Simulation summary

We ran r2SCAN+D3(BJ) on triclinic C6H3I2NSe3 (P-1) (ε_[010] = +1.5%, uniaxial) and found that its lattice constant a is 7.232 Å, its lattice constant b is 8.232 Å, its lattice constant c is 10.00 Å, its density is 3.504 g/cm³, its mean distance to the nearest neighbour is 1.484 Å and its shortest distance from I to its first shell of neighbours is 2.106 Å. We ran r2SCAN+D3(BJ) on alpha-gallium telluride and found that its lattice constant a is 17.57 Å, its lattice constant b is 4.087 Å, its lattice constant c is 10.53 Å, its density is 5.391 g/cm³, its mean distance to the nearest neighbour is 2.540 Å and its β of the conventional cell is 105.2 °. When it is measured, a = 17.404, b = 4.077, c = 10.456 Å (on the paper's own axes) and the density is 5.44 g/cm³ (monoclinic). When monoclinic NbCdI4 (C2/m) is calculated with r2SCAN+D3(BJ), the lattice constant a is 14.94 Å, the lattice constant b is 3.890 Å, the lattice constant c is 7.770 Å, the density is 5.862 g/cm³, the mean distance to the nearest neighbour is 2.857 Å and the β of the conventional cell is 116.6 °. We ran DFT (r2SCAN) on In2SnGeGa2Se6 (Amm2) and found that its lattice constant a is 5.694 Å, its lattice constant b is 5.686 Å, its lattice constant c is 17.70 Å, its density is 5.995 g/cm³, its mean distance to the nearest neighbour is 2.770 Å and its shortest distance from In to its first shell of neighbours is 2.845 Å. When tetragonal CdIn2GeAs4 (I-42m) is calculated with DFT (r2SCAN), the lattice constant a is 6.049 Å, the lattice constant c is 11.76 Å, the density is 5.513 g/cm³ and the mean distance to the nearest neighbour is 2.523 Å. When trigonal Ti2MoSe2Te4 (P3m1) is calculated with r2SCAN+rVV10, the lattice constant a is 3.586 Å, the lattice constant c is 20.86 Å, the density is 6.147 g/cm³ and the mean distance to the nearest neighbour is 2.693 Å. When 1T-vanadium ditelluride ((0001) in-plane biaxial strain of -1.5%) is calculated with rev-vdW-DF2, the lattice constant a is 3.563 Å, the lattice constant c is 6.755 Å, the density is 6.847 g/cm³, the mean distance to the nearest neighbour is 2.688 Å, the shortest distance from Te to its first shell of neighbours is 2.688 Å and the longest distance from Te to its first shell of neighbours is 2.688 Å. As measured, unstrained VTe2 (CdI2 type, P-3m1) has a = 3.689, c = 6.405 Å. We ran DFT (r2SCAN) on Ti3Cu4 (I4/mmm) (+2.4% biaxial strain in the (001) plane) and found that its lattice constant a is 3.191 Å, its lattice constant c is 19.41 Å, its density is 6.683 g/cm³, its mean distance to the nearest neighbour is 2.609 Å, its shortest distance from Ti to its first shell of neighbours is 2.618 Å and its longest distance from Ti to its first shell of neighbours is 3.191 Å. Measurements on unstrained Ti3Cu4 (Ti3Cu4 type, I4/mmm) find a = 3.126 Å. We ran DFT (PBEsol) on Ta3WCo8 (R3m) (no spin) and found that its lattice constant a is 4.687 Å, its lattice constant c is 22.96 Å, its density is 13.66 g/cm³ and its mean distance to the nearest neighbour is 2.455 Å. When tetragonal LaAgAsF (P4/nmm) is calculated with DFT (r2SCAN), the lattice constant a is 4.112 Å, the lattice constant c is 9.061 Å, the density is 7.387 g/cm³ and the mean distance to the nearest neighbour is 2.673 Å. When tetragonal MoCo2Cu (I4/mmm) is calculated with DFT (PBEsol), the lattice constant a is 3.672 Å, the lattice constant c is 6.822 Å, the density is 10.02 g/cm³ and the mean distance to the nearest neighbour is 2.506 Å. We ran DFT (r2SCAN) on rhombohedral In4GaP4Bi (R3m) ((0001) in-plane biaxial strain of -2%) and found that its lattice constant a is 4.127 Å, its lattice constant c is 53.23 Å, its density is 5.467 g/cm³, its mean distance to the nearest neighbour is 2.522 Å, its shortest distance from P to its first shell of neighbours is 2.370 Å and its longest distance from P to its first shell of neighbours is 2.570 Å. We ran DFT (r2SCAN) on tetragonal Sc4RuCo (I422) (P = 4 GPa) and found that its lattice constant a is 6.233 Å, its lattice constant c is 5.695 Å, its density is 5.101 g/cm³ and its mean distance to the nearest neighbour is 2.700 Å. We ran hybrid DFT (HSE06) on cubic perovskite potassium manganese chloride (P = 4 GPa) and found that its lattice constant a is 4.884 Å, its density is 2.857 g/cm³, its mean distance to the nearest neighbour is 2.644 Å, its shortest distance from Cl to its first shell of neighbours is 2.442 Å, its longest distance from Cl to its first shell of neighbours is 2.442 Å and its change in volume is -9.034 %. As measured, KMnCl3 (tetragonal perovskite) at ambient pressure has a density of 2.67 g/cm³ (flotation in toluene). When Cs2KInF4 (Cm) is calculated with DFT (r2SCAN), the lattice constant a is 8.144 Å, the lattice constant b is 8.567 Å, the lattice constant c is 5.711 Å, the density is 4.131 g/cm³, the mean distance to the nearest neighbour is 2.538 Å and the β of the conventional cell is 90.18 °. We ran DFT (PBEsol) on orthorhombic TaCo6Ti5 (Cmmm) (P = 10 GPa) and found that its lattice constant a is 4.087 Å, its lattice constant b is 12.28 Å, its lattice constant c is 5.861 Å, its density is 8.740 g/cm³, its mean distance to the nearest neighbour is 2.492 Å and its shortest distance from Ti to its first shell of neighbours is 2.483 Å. When trigonal Ge4Si5C3 (P3m1) ((0001) in-plane biaxial strain of -0.8%) is calculated with DFT (r2SCAN), the lattice constant a is 3.505 Å, the lattice constant c is 17.70 Å, the density is 4.117 g/cm³, the mean distance to the nearest neighbour is 2.068 Å, the shortest distance from C to its first shell of neighbours is 1.885 Å and the longest distance from C to its first shell of neighbours is 2.122 Å. We ran DFT (r2SCAN) on trigonal YBiO3 (P-3m1) and found that its lattice constant a is 3.740 Å, its lattice constant c is 11.96 Å, its density is 7.930 g/cm³ and its mean distance to the nearest neighbour is 2.331 Å. When monoclinic CaMg5AlGa (C2/c) is calculated with DFT (r2SCAN), the lattice constant a is 9.443 Å, the lattice constant b is 10.62 Å, the lattice constant c is 8.341 Å, the density is 2.287 g/cm³, the mean distance to the nearest neighbour is 2.846 Å and the β of the conventional cell is 116.2 °. We ran DFT (PBEsol) on cubic CsMnC3N3 (Fm-3m) (ε_[111] = -1.5%, uniaxial) and found that its lattice constant a is 9.958 Å, its density is 3.578 g/cm³, its mean distance to the nearest neighbour is 1.566 Å, its shortest distance from N to its first shell of neighbours is 1.186 Å, its longest distance from N to its first shell of neighbours is 1.186 Å and its mean transverse strain is 0.676 %. When triclinic C10H6Te2 (P-1) ((001) in-plane biaxial strain of -1.2%) is calculated with HSE06+D3, the lattice constant a is 5.742 Å, the lattice constant b is 8.040 Å, the lattice constant c is 10.44 Å, the density is 2.725 g/cm³, the mean distance to the nearest neighbour is 1.260 Å and the shortest distance from H to its first shell of neighbours is 1.081 Å. When orthorhombic Cd2CrAlO5 (Ima2) is calculated with PBE+U, the lattice constant a is 14.89 Å, the lattice constant b is 5.398 Å and the lattice constant c is 5.391 Å. When rhombohedral Sc4IrNi2Zn (R-3m) (ε_[1-100] = -1.5%, uniaxial) is calculated with DFT (r2SCAN), the lattice constant a is 4.496 Å, the lattice constant c is 22.48 Å, the density is 6.954 g/cm³, the mean distance to the nearest neighbour is 2.734 Å, the shortest distance from Sc to its first shell of neighbours is 2.723 Å and the longest distance from Sc to its first shell of neighbours is 3.304 Å. We ran DFT (PBEsol) on an ultrathin sheet of Ga4TeSeS2 (+1.5% uniaxial strain along the shortest lattice vector) and found that its lattice constant a is 3.811 Å, its lattice constant b is 6.433 Å, its mean distance to the nearest neighbour is 2.410 Å, its height between the outermost atoms is 5.017 Å, its shortest distance from Te to its first shell of neighbours is 2.618 Å and its longest distance from Te to its first shell of neighbours is 2.629 Å. When CsS3Cl (R3m) is calculated with DFT (PBEsol), the lattice constant a is 6.930 Å, the density is 2.238 g/cm³ and the mean distance to the nearest neighbour is 2.526 Å. When orthorhombic PtNi (Pmmn) (ε_[001] = -2%, uniaxial) is calculated with DFT (PBEsol), the lattice constant a is 2.674 Å, the lattice constant b is 3.736 Å, the lattice constant c is 5.145 Å, the density is 16.39 g/cm³, the mean distance to the nearest neighbour is 2.480 Å and the shortest distance from Pt to its first shell of neighbours is 2.480 Å. When orthorhombic Co3Zn2B2 (Cmmm) (spin polarisation off) is calculated with DFT (PBEsol), the lattice constant a is 2.941 Å, the lattice constant b is 16.54 Å, the lattice constant c is 2.742 Å, the density is 8.195 g/cm³ and the mean distance to the nearest neighbour is 2.088 Å. We ran DFT (r2SCAN) on tetragonal TiCu4 (I4/m) ((001) in-plane biaxial strain of +3%) and found that its lattice constant a is 5.979 Å, its lattice constant c is 3.491 Å, its density is 8.038 g/cm³, its mean distance to the nearest neighbour is 2.566 Å, its shortest distance from Ti to its first shell of neighbours is 2.592 Å and its longest distance from Ti to its first shell of neighbours is 2.649 Å. Experiment gives unstrained TiCu4 (α, D1a, MoNi4 type, I4/m) a = 5.84, c = 3.62 Å. We ran hybrid DFT (HSE06) on hexagonal yttrium oxide (P-3m1) (ε_[1-100] = -2.4%, uniaxial) and found that its lattice constant a is 3.596 Å, its lattice constant c is 5.869 Å, its density is 5.592 g/cm³, its mean distance to the nearest neighbour is 2.238 Å, its shortest distance from Y to its first shell of neighbours is 2.184 Å and its longest distance from Y to its first shell of neighbours is 2.613 Å. In experiments on unstrained Y2O3 (bcc, Ia-3), the density is 5.03 g/cm³. We ran DFT (r2SCAN) on tetragonal V3Ru2 (P4/mmm) ((110) in-plane biaxial strain of -2%) and found that its lattice constant a is 2.977 Å, its lattice constant c is 14.71 Å, its density is 9.050 g/cm³, its mean distance to the nearest neighbour is 2.514 Å, its shortest distance from V to its first shell of neighbours is 2.497 Å and its longest distance from V to its first shell of neighbours is 2.977 Å. We ran HSE06+D3 on orthorhombic CBrN (Pmmn) and found that its lattice constant a is 4.143 Å, its lattice constant b is 6.045 Å, its lattice constant c is 5.740 Å, its density is 2.447 g/cm³, its mean distance to the nearest neighbour is 1.363 Å and its shortest distance from N to its first shell of neighbours is 1.157 Å. In the lab, CBrN (Pmmn) shows a density of 2.015 g/cm³ (293 K). We ran r2SCAN+rVV10 on rhombohedral PtN2O2 (R-3m) and found that its lattice constant a is 3.145 Å, its density is 6.371 g/cm³ and its mean distance to the nearest neighbour is 1.666 Å.